Calculations on Sn4As3 [R-3m] with LAK yield an atomic volume of 28.2 Å^3/atom. Experiment gives Sn4As3 (R-3m) a volume of 24.76 Å³/atom (diffraction).

Calculations on CsPbI2Br [Pnma] with DFT-r2SCAN yield an atomic volume of 46.1 Å^3/atom. In experiments on CsPbI2Br (P21/m), the volume is 48.16 Å³/atom (295 K, diffraction).

With AFQMC, we obtain for calcite-type zinc(II) carbonate (on the r2SCAN structure) (remark: in a supercell of 10 atoms, carried to the infinite crystal by the RPA) an atomic volume of 9.4 Å^3/atom. Experiment gives ZnCO3 (R-3c) a volume of 9.39 Å³/atom (diffraction).

With r2SCAN-L, we obtain for hexagonal dipalladium silicide an atomic volume of 14.4 Å^3/atom. In experiments on it, the volume is 13.94 Å³/atom (diffraction).

Calculations on calcite-type vanadium(III) borate with PBE+U yield an atomic volume of 9.3 Å^3/atom. When VBO3 (R-3c) is measured, the volume is 8.64 Å³/atom (diffraction).

With r2SCAN+D3, we obtain for Y5Pb3 [P63/mcm] an atomic volume of 28.9 Å^3/atom.

Calculations on NaSmP2S6 [P21/c] with revTPSS yield an atomic volume of 22.3 Å^3/atom. Experiment gives NaSmP2S6 (P21/c) a volume of 21.80 Å³/atom (diffraction).

With DFT-r2SCAN, we obtain for CsSmCdSe3 [Cmcm] an atomic volume of 33.0 Å^3/atom. As measured, it has a volume of 31.66 Å³/atom (153 K, diffraction).

Calculations on tetragonal magnesium difluoride with rVV10 yield an atomic volume of 11.2 Å^3/atom. As measured, it has a volume of 10.88 Å³/atom (diffraction).

With vdW-DF3-opt2, we obtain for kesterite CZGeS [I-4] an atomic volume of 18.7 Å^3/atom.

Calculations on CsDyZnTe3 [Cmcm] with vdW-DF-cx yield an atomic volume of 34.8 Å^3/atom. Measurements on it find a volume of 35.46 Å³/atom (153 K, diffraction).

With DFT-PBEsol, we obtain for CsCdAuS2 [Cmme] an atomic volume of 27.4 Å^3/atom. In experiments on it, the volume is 27.93 Å³/atom (diffraction).

Calculations on Tl3CuNb2Se12 [P21/c] with LAK yield an atomic volume of 29.6 Å^3/atom. Experimentally, it has a volume of 26.09 Å³/atom (175 K, diffraction).

Calculations on cubic caesium silver indium chloride with optB86b-vdW yield an atomic volume of 28.6 Å^3/atom. As measured, it has a volume of 28.68 Å³/atom (213 K, diffraction).

Calculations on cubic boron monoarsenide with rVV10 yield an atomic volume of 14.1 Å^3/atom. Measurements on it find a volume of 13.63 Å³/atom (diffraction).

Calculations on BaAg2SnS4 [I222] with vdW-DF2 yield an atomic volume of 28.1 Å^3/atom. In the lab, BaAg2SnS4 (I222) shows a volume of 24.78 Å³/atom (diffraction).